With MACE-MPA-0+D3(BJ) (machine-learned potential), we obtain for orthorhombic InNbO4 (indium niobate) in Pban a cell volume per atom of 11.6 Å³ per atom. Experimentally, InNbO4 (P2/c) has a volume of 11.96 Å³/atom (diffraction).